1. Al4Ti2C5 in R-3m, neutral C vacancy (next to 3 Al and 3 Ti), 33-atom cell, from the pure elements: r2SCAN E_form 0.80 eV
2. Al6Ni5Pt in Cmmm: r2SCAN+rVV10 enthalpy of formation -0.72 eV/atom
3. Sc2Se3 in R-3: HISS calculated largest energy gap near the Fermi level 2.287 eV, calculated electronic gap between occupied and empty levels 2.287 eV [experiment: Sc2Se3 (Fddd): band gap 2.13 eV]
4. Pb2SeTe in C2/m: BEEF-vdW calculated largest energy gap near the Fermi level 0.667 eV, calculated electronic gap between occupied and empty levels 0.667 eV [experiment: PbSe0.5Te0.5 (alloy, Fm-3m): band gap 0.3 eV (300 K, optical gap)]
5. YAgAl4Ge2 in R-3m: r2SCAN N(E) within ~0.4 eV of EF 0.206 states/eV per atom
6. GaFeRbF6 in P312, neutral interstitial oxygen atom, simulation box of 27 atoms: CAM-B3LYP (remark: doubtful) calculated largest energy gap near the Fermi level 2.450 eV
7. Cu3MgCa2As4 in P-4m2: M06-SX N(E) within ~0.4 eV of EF 0.071 states/eV per atom
8. Al2InB2As5 in R3m: HISS calculated smallest direct gap 0.387 eV, direction-averaged hole mass mh (harmonic mean) 0.251 m_0
9. CaCuAl in P31m, Ga substituting for Al, 1 in 9: HSE06 (remark: doubtful: it includes the strain energy of another functional's geometry) substitutional energy -0.18 eV
10. GaAu2Mg in P6_3/mmc: HSE06 calculated band-gap energy 0.00 eV
11. Ga4Al3MnCo8 in Pm-3m: r2SCAN enthalpy of formation -0.33 eV/atom
12. Hf2TaSSe5 in Cm: rVV10 compression modulus 39 GPa
13. RhSrAs in P6_3/mmc: HSE06 N(E) within ~0.4 eV of EF 0.684 states/eV per atom
14. Pt8V in I4/mmm: HISS calculated band-gap energy 0.00 eV
15. SrI2-type EuI2: HSEsol maximum spin magnetic moment on a single atom 6.981 Bohr magnetons
16. SnPtSc in P6_3mc, (11-20) facet, 9.0 Å thick film: PBEsol E_surf 1.48 J m⁻²
17. Ge11Si in P1, neutral antisite silicon on the germanium sublattice (site 2 of 6), Ge-rich limit, 36-atom supercell: PET-OMat-S (machine-learned potential) E_form 0.00 eV
18. Ca4RhAu3 in R-3m: MACE-MPA-0 (machine-learned potential) compression modulus 50 GPa
19. AlYMg in P6_3/mmc, (10-10) facet, 4.4 Å thick film: r2SCAN vacuum work function 3.10 eV
20. Ca6Si2SO in C2/m: PBEsol+D3 average volume per atom 23.2 Å^3/atom
21. Al2GaP2Sb in I-4m2, substitutional indium impurity at the gallium site, 1 out of 5: HSE06 (remark: doubtful: it includes the strain energy of another functional's geometry) substitutional energy 0.22 eV
22. Pd3Sb2 in Ibam, neutral Pd interstitial, 30-atom cell: r2SCAN+SOC N(E) within ~0.4 eV of EF 0.383 states/eV per atom
23. MoTa in P4/nmm, (100) facet, 8.0 Å thick film: vdW-DF3-opt1 vacuum work function 4.14 eV
24. BiLaLi2Se4 in P2/m, neutral lithium vacancy defect (site 2 of 2), 32 atoms per supercell, pure elements as reference: PBEsol E_form 3.13 eV
25. Be2H4BNO3F2 in R3, neutral beryllium interstitial, simulation box of 52 atoms: DD-PBE0 calculated largest energy gap near the Fermi level 9.715 eV, calculated electronic gap between occupied and empty levels 9.715 eV [experiment: undoped Be2H4BNO3F2 (R32): optical gap 8.12 eV (UV absorption edge)]
26. Hf2Ti5N7 in R-3m, O substituting for N (site 1 of 4), 14.3% O: r2SCAN (remark: doubtful) lattice parameter c 53.37 Å
27. VPd2NiGe2 in P21/m, (001) surface, 21.6 Å film: r2SCAN (remark: doubtful) vacuum work function 4.48 eV
28. Si2GeSn in P2/m, (100) surface, 13.3 Å film, hydrogen-capped: HSE06 EA 3.79 eV
29. Sr2SnSb2 in P4/mbm, (100) surface, 8.2 Å film: HSE06 vacuum work function 2.65 eV
30. RbCsTe3 in Cmc2_1, (110) facet, 6.8 Å thick film: HSE06 EA 2.37 eV
31. CoWGe in P31m, substitutional tin impurity at the germanium site (9-fold site), 1 out of 9: HSE06 (remark: doubtful: the cells may be in different spin or electronic states, so their differences needn't come from the stated change) substitutional energy 0.98 eV
32. α-MoNiO4 in C2/m, substitutional aluminum impurity at the nickel site (site 1 of 2), 1 out of 4: r2SCAN cell spin magnetic moment 5 Bohr magnetons, maximum spin magnetic moment on a single atom 1.637 Bohr magnetons